compound; space group; theory; E_form [eV/atom]; measured
CsCl-type LaAg; -; LAK; -0.2; -
spinel nickel chromite; Fd-3m; rVV10; -1.8; formation enthalpy = -1375.7 kJ/mol (cubic, 298 K)
A15 V3Ir; Pm-3n; optB88-vdW; -0.5; -
YAu2; I4/mmm; HSE06+D3; -0.9; formation enthalpy = -253.8 kJ/mol (high-temperature direct synthesis calorimetry)
NaInSe2; R-3m; RPBE; -0.8; -
antimony(III) fluoride (SbF3); Ama2; HSEsol; -2.4; formation enthalpy = -915.5 kJ/mol, or -2.372 eV/atom (orthorhombic, 298 K)
PtHg2; P4/mmm; HSEsol; -0.2; formation enthalpy = -44.4 kJ/mol (quoted)
galaxite (manganese aluminum oxide); -; vdW-DF2; -2.9; formation enthalpy = -2100 kJ/mol, or -3.11 eV/atom (298 K, thermochemical tables)
K2Sn2S5; C2/c; r²SCAN; -0.9; -
LaNi; Cmcm; PBE+D3; -0.3; formation enthalpy = -49.6 kJ/mol (CrB type)
zirconium dodecaboride (ZrB12); Fm-3m; RPBE; -0.2; -
skutterudite cobalt triarsenide; -; revPBE; -0.2; -